Simulation summary

r2SCAN gives Au₆PdBa₂Si (R3̄m) a lattice parameter along the a axis of 6.664 Å, a unit cell dimension c of 18.80 Å, a crystal density of 10.96 g cm⁻³, an average distance from each atom to its closest neighbor of 2.669 Å and a shortest interatomic contact of 2.426 Å.
Measurements on Sb4Te3 (R-3m) find a = 4.26, c = 41.55 Å (laitakarite type). r2SCAN gives Sb₄Te₃ (R3̄m) a lattice parameter along the a axis of 4.321 Å and a unit cell dimension c of 43.09 Å.
HSE06 gives InScSe₂ (R3m) a lattice parameter along the a axis of 3.899 Å, a unit cell dimension c of 23.38 Å, a crystal density of 5.141 g cm⁻³, an average distance from each atom to its closest neighbor of 2.852 Å and a shortest interatomic contact of 2.715 Å.
r2SCAN predicts that NbCu2 (Immm) has a lattice parameter along the a axis of 2.617 Å, a b-axis lattice constant of 3.977 Å, a unit cell dimension c of 7.911 Å, a crystal density of 8.873 g cm⁻³, an average distance from each atom to its closest neighbor of 2.612 Å and an average distance between Nb and its 12 nearest neighbours of 2.694 Å.
Measurements on SnCaO3 (Pnma) find a = 3.93 Å (perovskite, cubic or pseudocubic cell, on the paper's own axes). HSE06 predicts that SnCaO₃ (Pnma) has a lattice parameter along the a axis of 5.674 Å, a b-axis lattice constant of 7.888 Å and a unit cell dimension c of 5.510 Å.
r2SCAN gives SnHfPb₂O₆ (R3) a lattice parameter along the a axis of 5.796 Å and a unit cell dimension c of 14.27 Å.
r2SCAN predicts that GaBaP₂O₈ (C2/m) has a lattice parameter along the a axis of 8.109 Å, a b-axis lattice constant of 5.171 Å and a unit cell dimension c of 7.778 Å.
r2SCAN predicts that iridium-site lead (site 4 of 4) in 9M-IrBaO₃ (site fraction 1/6) has a lattice parameter along the a axis of 10.10 Å, a b-axis lattice constant of 5.800 Å, a unit cell dimension c of 15.47 Å, an average distance from the impurity site to the 6 nearest atoms of 2.235 Å and a per-atom volume change ΔV/V0 of 4.370 %.
r2SCAN gives zinc-site aluminum (site 2 of 4) in Zn₄Hg₃CdS₈ (P3m1) (site fraction 1/12) a lattice parameter along the a axis of 3.985 Å, a unit cell dimension c of 26.54 Å, an average distance from the impurity site to the 4 nearest atoms of 2.316 Å and a per-atom volume change ΔV/V0 of 1.128 %.
PBEsol gives Bi₅Pd₆AsSb₂ (P1) (intermediate pair configuration) a lattice parameter along the a axis of 7.929 Å, a b-axis lattice constant of 8.185 Å, a unit cell dimension c of 11.84 Å and a minimum As–As separation of 3.839 Å.
HSE06 predicts that NaBa4CuC2O10 (I-42m) has a lattice parameter along the a axis of 5.838 Å and a unit cell dimension c of 15.43 Å.
r2SCAN gives iron-site copper (8-fold site) in Fe₅Si₃ (P6₃/mcm) (site fraction 1/20) a lattice parameter along the a axis of 6.709 Å, a unit cell dimension c of 4.675 Å, an average distance from the impurity site to the 8 nearest atoms of 2.400 Å and a per-atom volume change ΔV/V0 of 0.176 %.
r2SCAN gives Sn substituting for Ge in Li2VGeO5 (P4/nmm) (1 in 4) a lattice parameter along the a axis of 6.571 Å, a unit cell dimension c of 4.548 Å, an average distance from the impurity site to the 4 nearest atoms of 1.938 Å and a per-atom volume change ΔV/V0 of 2.909 %.
r2SCAN gives AlZn₂AgSc₄ (R3̄m) a lattice parameter along the a axis of 4.763 Å and a unit cell dimension c of 23.34 Å.
r2SCAN predicts that platinum-site nickel (5-fold site) in Ga₄Pt₃Sr (P4/mmm) (Ni doping level: 16.7%) has a lattice parameter along the a axis of 4.279 Å, a unit cell dimension c of 8.153 Å, an average distance from the impurity site to the 5 nearest atoms of 2.452 Å and a per-atom volume change ΔV/V0 of -2.305 %.
r2SCAN gives germanium-site bismuth in ZnCu₂GeS₂Te₂ (Fmm2) (site fraction 1/4) a lattice parameter along the a axis of 8.040 Å, a b-axis lattice constant of 8.094 Å, a unit cell dimension c of 11.44 Å, an average distance from the impurity site to the 4 nearest atoms of 2.819 Å and a per-atom volume change ΔV/V0 of 2.752 %.
r2SCAN gives PbAg₂Br₄ (C2/m) a lattice parameter along the a axis of 12.68 Å, a b-axis lattice constant of 4.538 Å, a unit cell dimension c of 7.880 Å, a crystal density of 5.567 g cm⁻³, an average distance from each atom to its closest neighbor of 2.703 Å and a conventional unit cell angle β of 102.3 degrees.
PBEsol gives Pb2O3 (R-3) a lattice parameter along the a axis of 5.766 Å and a unit cell dimension c of 17.43 Å.
r2SCAN gives magnesium-site tin in Pt₉YMg₂ (P4/mmm) (site fraction 1/4) a lattice parameter along the a axis of 4.013 Å, a unit cell dimension c of 11.95 Å, an average distance from the impurity site to the 12 nearest atoms of 2.825 Å and a per-atom volume change ΔV/V0 of 1.121 %.
r2SCAN gives Pb₄Pd (Ccce) a lattice parameter along the a axis of 6.795 Å, a b-axis lattice constant of 12.31 Å, a unit cell dimension c of 6.641 Å, a crystal density of 11.19 g cm⁻³, an average distance from each atom to its closest neighbor of 2.888 Å and an average distance between Pd and its 8 nearest neighbours of 2.909 Å.
r2SCAN gives tin-site gallium in SnCu₂BaSe₄ (Ama2) (site fraction 1/4) a lattice parameter along the a axis of 10.96 Å, a b-axis lattice constant of 11.40 Å, a unit cell dimension c of 6.753 Å, an average distance from the impurity site to the 4 nearest atoms of 2.428 Å and a per-atom volume change ΔV/V0 of -1.271 %.
Experiment gives TaV2 (Fd-3m) a = 7.16 Å (diffraction). PBEsol predicts that C15 TaV2 (Fd-3m) has a lattice parameter along the a axis of 7.050 Å.
r2SCAN gives sulfur-site iodine (next to 4 Cd) in ZnHg₂Cd₃S₆ (P3m1) (site fraction 1/18) a lattice parameter along the a axis of 4.160 Å, a unit cell dimension c of 20.42 Å, an average distance from the impurity site to the 4 nearest atoms of 3.014 Å and a per-atom volume change ΔV/V0 of 3.605 %.
PBEsol gives cobalt-site ruthenium (8-fold site) in Ga₃Co₄Mn (R3̄m) (site fraction 1/16) a lattice parameter along the a axis of 4.019 Å, a unit cell dimension c of 19.71 Å, an average distance from the impurity site to the 8 nearest atoms of 2.496 Å and a per-atom volume change ΔV/V0 of 1.133 %.